Simulation summary

| Formula | Symmetry | Case | Theory | Remark | Result | experiment |
|---|---|---|---|---|---|---|
| H-transfer step from adsorbed CH2C(O)CC(C)O to the Mo(321) surface, CH2C(O)CC(C)O* → CHC(O)CC(C)O* + H* | - | - | RPBE//rev-vdW-DF2 | - | energy barrier for the surface reaction from the adsorbed initial state 0.40 eV | - |
| hexagonal Co (cobalt) | P63/mmc, no. 194 | vacancy-trapped oxygen, ferromagnetic phase, 5 Co in the first coordination shell of O | r2SCAN on rescaled RPBE geometries | not checked against measurements; this functional tends to overestimate metals' moments | vacancy trapping energy of interstitial oxygen neglecting zero-point energy (positive when trapping is favorable) 1.10 eV; vacancy trapping energy of interstitial oxygen (ZPE from RPBE, positive if trapping is favorable) 1.11 eV | - |
| interstitial Ni impurity in carbon-doped silicon oxide (SiCOH) with 2 CH3 per 3 Si | - | mean of per-cell minimum-energy sites | HSE06 on r2SCAN geometries | not checked against measurements; the glass is a bond-switching model | ε(+1/+2) − Ev 1.72 eV; ε(0/+1) − Ev 4.62 eV; ε(-1/0) − Ev 5.47 eV | - |
| Ge–O scission in SiGe oxide by F⁻(aq) (cluster model: Ge(OH)3-OSi(OH)3) | - | 3 extra explicit H2O, [etchant] = 1 M, associative pathway | r2SCAN-D4/SMD//B3LYP-D4 | this method missed its lab check | Gibbs free energy of activation ΔG‡ at 25 °C for the greatest climb from the reactants or any previously reached minimum 55.7 kJ mol⁻¹; base-10 logarithm of the per-bond Eyring rate in s⁻¹ at 25 °C and an etchant concentration of 1 mol L⁻¹ 3.0 | - |
| Cu3N | Pm-3m | - | rev-vdW-DF2 | - | V/N 13.8 Å^3/atom | volume = 13.87 Å³/atom (diffraction) |
| monoclinic gallium oxide | - | tungsten dopant on a gallium site, ground-state structure at each charge state q | HSE06 | not checked against measurements | ΔV_rel (q = +1, EF = EV) 5.5 Å^3; trace of the relaxation volume tensor for q = +1, EF at the CBM 12.9 Å^3 | - |
| amorphous In-Ga-Zn-O (In:Ga:Zn = 3:1:1) | - | O atom (bonded to 3 In; 3.77 Å from the defect) at interstitial H (charge +1; as a hydroxyl; nearest metals In at 2.5 Å, In at 2.8 Å, In at 2.9 Å, In at 3.1 Å and In at 3.1 Å) | HSE06 on r2SCAN geometries | such values missed their lab check; a learned potential made the glass | ¹⁷O NMR quadrupolar coupling parameter C_Q 3.21 MHz | - |
| Cu adatom on free-standing 1L 1H-MoS2 with one top-face S atom exchanged for O | - | activated state for permeation through the membrane | r2SCAN+rVV10 | - | minimum Cu–Mo distance 2.37 angstrom; deformation energy, E_def, of the 2D sheet 6.46 eV | - |
| bare Ru(0001) slab | - | C atom (bonded to 2 H, O and C) of intact adsorbed EtOH, adsorbed at a surface density of 0.99 × 10¹⁴ per cm² | r2SCAN ΔSCF on r2SCAN+rVV10 geometries | not checked against measurements | core-level C 1s binding-energy shift (relative to C bonded to 2 H, O and C in gaseous EtOH, after adding the adsorbate-free surface's work function) -0.95 eV; initial-state part of the C 1s shift (relative to C bonded to 2 H, O and C in gaseous EtOH, after adding the adsorbate-free surface's work function) 1.59 eV; final-state (screening) part of the C 1s shift (relative to C bonded to 2 H, O and C in gaseous EtOH, after adding the adsorbate-free surface's work function) -2.54 eV | - |
| O⁻ production by DEA to gas-phase NiOBr with NiBr as the neutral fragment | - | - | B2GP-PLYP-D3(BJ)//ωB97X-D3(BJ) | not checked against measurements | 0 K thermochemical limit for the reaction 1.13 eV | - |
| a-InGaZnO4 (low density, 5.24 g/cc) | - | O atom (neighbours Ga at 1.87 Å (which has 4 O), In at 2.04 Å (5 O), In at 2.11 Å (4 O); 2.51 Å from the defect) at an O vacancy holding one H (charge -1; as H on metal; the missing O was bonded to 1 Ga and 2 Zn; nearest metals Zn at 1.3 Å, Zn at 1.6 Å, Ga at 1.7 Å, In at 3.1 Å and Zn at 3.5 Å) | LAK ΔSCF on r2SCAN geometries | not checked against measurements; a learned potential made the glass; metals trap two of the electrons, and in HSE06 such forms are almost never as stable as charge +1; without the cell's charged background, about 0.2 eV higher per unit of positive charge | oxygen 1s core-level binding energy minus its mean value in the film without defects -0.53 eV | - |
| TiN(111), with a full layer of O in the places of the next N, and H on one O in three, carrying the product of O-H* + RuO4 → O* and (RuO4·H)* | - | reaction RuO3(OH)* + H2 → RuHO3* + H2O, cell footprint 0.93 nm² | optB88-vdW//r2SCAN+rVV10 | not checked against measurements; the reference surface relaxed to a lower form | reaction energy with the products still adsorbed, referenced to the separated reactants -1.06 eV; reaction energy to the fully separated products, referenced to the separated reactants 0.18 eV; by-product desorption energy 1.25 eV | - |
| gas-phase reaction GeH3(OiPr) → GeH3(OH) + propene | - | - | r2SCAN-D4//PBE0-D3(BJ) | not checked against measurements | one-step enthalpy of the transition state relative to the reactants at 298 K 232.2 kJ mol⁻¹ | - |
| gaseous PtBr4 | - | name: platinum tetrabromide | ωB97M-V//ωB97X-D3(BJ) | the singlet is spin-contaminated, so the true gap is probably about twice this; a ground state's spin is unsure | S–T gap E_singlet − E_triplet (without ZPVE) 0.06 eV | - |
| non-crystalline HfF4 | - | reaction Hf* + F* + HCl(g) → HfCl* + HF(g) at a top Hf atom (originally bonded to 6 F), simulation cell with a 1.39 nm² cross-section parallel to the surface | r2SCAN+rVV10 | not checked against measurements; one site of one small amorphous model | reaction energy of ligand uptake 0.19 eV | - |
| polar Pca2₁ phase of ZrO2 with 3.12 cat.% Zn and compensating vacancies on 1.56% of O sites | - | one Zr31ZnO63 quasi-random supercell as a single-domain (111) film, equibiaxial strain of +2%, Voigt axes set with 1 on the long axis and 3 on the polarization vector counted from the fluorite structure | r2SCAN | not checked against measurements | stiffness coefficient C44 69 GPa; stiffness coefficient C55 49 GPa; stiffness coefficient C66 85 GPa | - |
| bare Al(111) slab | - | C atom (bonded to 2 H, O and C) of intact adsorbed EtOH, adsorbed at a surface density of 0.91 × 10¹⁴ per cm² | PBEsol ΔSCF on r2SCAN+rVV10 geometries | not checked against measurements; the hole is probably overscreened in this small cell | core-level C 1s binding-energy shift (relative to C bonded to 2 H, O and C in gaseous EtOH, after adding the adsorbate-free surface's work function) -1.01 eV | - |
| wurtzite zinc oxide | - | nitrogen diffusing interstitially, path: the lowest for long-range travel, charge +1 | r2SCAN | a rival form or path lies close; the supercell may bias an open shell's anisotropy; not checked against measurements | slope of migration energy vs. tensile biaxial strain in the (001) plane 47 meV/%; lower limit over orientations of the slope of hopping barrier versus tensile strain, uniaxial loading along [100] 0 meV/%; maximum strain derivative of the migration barrier over orientations, uniaxial stress along [100] (tensile strain positive) 37 meV/% | - |
| polar orthorhombic (space group No. 29) HfO2 co-substituted with Y (12.5% of cation sites) and Ce (6.25% of cation sites) plus compensating O-site vacancies (3.12% of O sites) | - | fully relaxed, one Hf26Y4Ce2O62 SQS, uniform switching through the tetragonal P4_2/nmc structure | HSE06 on r2SCAN+rVV10 geometries | not checked against measurements; the polar phase is strongly distorted; the tetragonal structure is distorted; the reversed state isn't stable | activation energy to reach the tetragonal phase 11.9 meV per formula unit | - |
| amorphous Ga-Zn mixed oxide with a molar Ga-to-Zn ratio of 2:1 | - | Zn atom (bonded to 4 O; 3.06 Å from the defect) (the lower in coupling of 2 such) at an O vacancy holding one H (charge -1; as H on metal; the missing O was bonded to 2 Ga and 1 Zn; nearest metals Ga at 1.4 Å, Zn at 1.5 Å, Ga at 2.1 Å, Zn at 3.1 Å and Ga at 3.3 Å) | r2SCAN | such values missed their lab check; a learned potential made the glass; metals trap two of the electrons, and in HSE06 such forms are almost never as stable as charge +1 | C_Q (e²qQ/h) of ⁶⁷Zn -17.0 MHz; quadrupolar asymmetry parameter ηQ 0.77 | - |
| the reaction CH2CHCH* → CH2CHC* + H* on Rh(111) | - | - | harmonic transition-state theory on optB88-vdW//rev-vdW-DF2 | the same calculation in rev-vdW-DF2 missed its lab check on barriers | 200 °C forward rate constant, log10(k/s⁻¹) 9.9; 300 °C forward rate constant, log10(k/s⁻¹) 10.4; 400 °C forward rate constant, log10(k/s⁻¹) 10.8; log10 of the reverse reaction rate per site in s⁻¹ at unit coverages and 300 °C 8.4 | - |
| Ti-substituted Pca2₁ HfO2, 6.25% of cation sites | - | film orientation (001), biaxial strain -3%, one Hf30Ti2O64 SQS, switching path: uniform, via Pbcm, oxygen through the cation planes | r2SCAN+rVV10 | - | mean anion displacement between the two polarization states, relative to the cations 0.661 angstrom; mean effective charge of an anion over its switching displacement -1.94 e | - |
| antipolar orthorhombic Hf0.5Zr0.5O2 (Pbca) with 6.25% N substitution on the anion sublattice and 3.12% compensating vacancies on the O sublattice | - | cell and ions relaxed to zero stress, single Hf16Zr16O58N4 SQS cell | r2SCAN | not checked against measurements | shortest axis of the pseudocubic unit cell 5.041 angstrom; intermediate pseudocubic lattice parameter 5.112 angstrom; maximum pseudocubic lattice parameter 5.218 angstrom | - |
| GaAs model cluster GaCl2(H2O)-AsH2 at the third transition state of its gallium–arsenic bond cleavage by HBr in aqueous medium | - | 3 further explicit waters, etchant at 1 mol/L, its parts already together, a path on which the metal first binds the new group; at this point: Ga-As breaks | B3LYP-D4/C-PCM | - | distance between the central Ga and the leaving As 2.951 angstrom; absolute value of the imaginary frequency 58 cm^-1 | - |
| ZrNi2Si2 | I4/mmm | r2SCAN structure | HSE06 + Boltzmann transport with a constant relaxation time | the same calculation in r2SCAN missed its lab check on Hall coefficients for a constant mean free path | low-field ordinary Hall constant at 295 K for a field applied along the a direction (positive if hole-like) 1.51 ×10⁻¹⁰ m³/C; RH (ordinary, B → 0, B ∥ c, T = 295 K, negative if electron-like) 0.408 ×10⁻¹⁰ m³/C; ordinary ⟨RH⟩ (295 K, B → 0, orientation average) 1.14 ×10⁻¹⁰ m³/C | - |
| fluorine-terminated m-HfO2(-111) with a F surface density of 18.3 nm⁻² | - | reaction Hf* + F* + Hdmae(g) → Hf(dmae)* + HF(g) (dmae = 2-dimethylaminoethoxide) at a top Hf atom (originally bonded to already come out onto the surface, 6.3 Å from its site, and has 6 F), 1.31 nm² supercell with the surface rebuilt | r2SCAN+rVV10 | not checked against measurements; the surface has many rebuilt forms, and lower ones may exist; the surface is metastable, as it has a lower form | reaction energy of ligand uptake -0.85 eV | - |
| amorphous In-Ga-Zn-O (In:Ga:Zn = 2:1:3) | - | Ga atom (with a share of the trapped electrons; neighbours O at 1.88, 1.94, 1.95 and 2.14 Å; nearest metal In at 2.80 Å; 1.66 Å from the defect) at an O vacancy (charge 0; the missing O was bonded to 1 In, 1 Ga and 2 Zn; nearest metals Ga at 1.7 Å, In at 1.9 Å, Zn at 2.0 Å, Zn at 2.6 Å and Ga at 2.8 Å) | r2SCAN ΔSCF | not checked against measurements; a learned potential made the glass; it may ionize in a larger cell | gallium 2p core-level binding energy minus its mean value in the film without defects -0.55 eV | - |
| extra Sr atom in FSG dielectric (SiOF) (7% F) | - | in the 0 charge state, mean over the most stable site of each cell | r2SCAN | not checked against measurements; the glass is a bond-switching model | formation energy in the Sr-rich limit (bulk Sr reference) -0.61 eV; solution energy relative to an isolated Sr atom -2.44 eV | - |
| the gas-phase reaction SnMe(NH2)3 → SnMe(NH2)2 + NH2 | - | - | a collision-limit estimate on ωB97M-V//PBE0-D3(BJ) | not checked against measurements | upper bound on log10(k∞/s⁻¹) at 200 °C -15.7; upper bound on log10(k∞/s⁻¹) at 300 °C -9.7; upper bound on log10(k∞/s⁻¹) at 400 °C -5.5 | - |
| orthorhombic AlCu3 | Pmmn, no. 59 | single Cu self-diffusion hop by the vacancy mechanism, hop between symmetry-related 4e Cu sites 2.56 Å apart, Δr = (-0.5, 0, -0.33) in crystal coordinates, a < b setting | RPBE + a wind-force scattering model | the same calculation in r2SCAN missed its lab check | electron-wind coefficient K = Z*_wind ρ for current along the jump (negative for a push along the electron flow) -69 uOhm cm | - |
| ethylenediamine-assisted hydrolysis of the Si–Si bond in the silicon cluster model Si(SiH3)2(OH)-SiH3 in aqueous solution | - | 3 extra explicit H2O, [etchant] = 1 M, associative pathway | r2SCAN-D4/SMD//B3LYP-D4 | this method missed its lab check | Gibbs free energy of activation ΔG‡ at 25 °C for the greatest climb from the reactants or any previously reached minimum 42.6 kJ mol⁻¹; base-10 logarithm of the per-bond Eyring rate in s⁻¹ at 25 °C and an etchant concentration of 1 mol L⁻¹ 5.3 | - |
| tetragonal (P42/nmc) phase of HfO2 doped with Fe on 6.25% of cation sites, with 1.56% of the O sites vacant for charge compensation | - | cell and ions relaxed to zero stress, single Hf30Fe2O63 SQS cell | r2SCAN+rVV10 | the tetragonal cell is distorted, and is tetragonal only on average | CN_eff(Fe) 4.2; mean bond length around Fe 1.931 angstrom; CN_eff(Hf) 6.7; mean bond length around Hf 2.132 angstrom; CN_eff(O) 3.3; mean bond length around O 2.120 angstrom | - |